First-principles data

According to mBEEF, SrMgAg5 (I-4m2) (-0.75% uniaxial strain along [001]) has an average DOS within approximately ±0.2 eV of the Fermi level of 0.363 states/eV per atom.

According to r²SCAN, Al4Sb3Se (Pmm2, #25) has a ΔEf of -0.11 eV per atom.

At the HSE06 level, Tl2LiYI6 (Fm-3m, #225) shows a calculated energy band gap of 3.38 eV.

At the LDA level, LiAg (Fd-3m, #227) shows a volume of 15.3 Å^3/atom. In the lab, LiAg (Pm-3m) shows a volume of 15.90 Å³/atom (diffraction).